{"compound": "Au2Ni3In2", "space_group": "Cm", "method": "DFT (PBE)", "density [g cm⁻³]": 11.20, "average nearest-neighbor distance ⟨dNN⟩ [Å]": 2.527, "unit-cell parameter a [Å]": 11.65, "unit-cell parameter b [Å]": 4.094, "c-axis length [Å]": 5.375, "β (conventional cell) [°]": 112.3}
{"compound": "Hf2Ta3C5", "space_group": "R-3m", "method": "DFT (PBEsol)", "computed energy band gap [eV]": 0.0}
{"compound": "SnGe", "space_group": "P63/mmc", "method": "DFT (PBEsol)", "unit-cell parameter a [Å]": 3.863, "c-axis length [Å]": 7.230, "density [g cm⁻³]": 6.801, "average nearest-neighbor distance ⟨dNN⟩ [Å]": 2.871}
{"compound": "orthorhombic GeTiO3", "space_group": "#38", "method": "DFT (PBE)", "remark": "doubtful", "conduction-band effective mass [mₑ]": 1.44}
{"compound": "zinc-blende AlP", "system": "-1.6% (001) biaxial strain", "experimental value": "unstrained AlP (cubic, F-43m): density 2.4 g/cm³ (300 K)", "method": "DFT (PBE)", "density [g cm⁻³]": 2.339, "average nearest-neighbor distance ⟨dNN⟩ [Å]": 2.374, "shortest center-to-vertex distance in the Al coordination polyhedron [Å]": 2.374, "longest Al bond length in the first coordination shell [Å]": 2.374, "strain perpendicular to the (001) plane [%]": 1.538}
{"compound": "rhombohedral ordered Zn0.5Cd0.5SnO3", "space_group": "#146", "system": "uniaxial [0001] strain of +1.2%", "method": "HSE06@PBE", "computed Eg (direct) [eV]": 2.723}
{"compound": "CaAu2O4", "space_group": "I41/a", "system": "on the lattice of SrAu2O4", "method": "DFT (PBEsol)", "conduction-band effective mass [mₑ]": 2.74}
{"compound": "monoclinic Mg2TiB6", "space_group": "#12", "method": "DFT (PBE)", "mean distance between the titanium site and the 12 closest atoms [Å]": 2.428}
{"compound": "cubic Cs2NaGaF6", "space_group": "#225", "method": "DFT (PBEsol)", "V/N [Å³ per atom]": 16}
{"compound": "orthorhombic GeS", "space_group": "Pnma", "system": "-2% uniaxial strain along [001]", "experimental value": "unstrained GeS (orthorhombic layered, Pnma): hole mass 1.59 m_e (along b, 77 K, ARPES)", "method": "DFT-LDA", "remark": "doubtful: the k-points may have missed a band edge, or a crossing of bands", "direction-averaged hole mass mh (harmonic mean) [mₑ]": 0.336}
{"compound": "PbO", "system": "sheet, +2% uniaxial strain along a shortest lattice vector, other dimensions held", "method": "DFT (PBEsol)", "VBM depth below vacuum [eV]": 4.9}
{"compound": "alpha-CaF2", "experimental value": "band gap 12.0 eV (approximate value)", "method": "DFT (PBEsol)", "computed energy band gap [eV]": 7.1}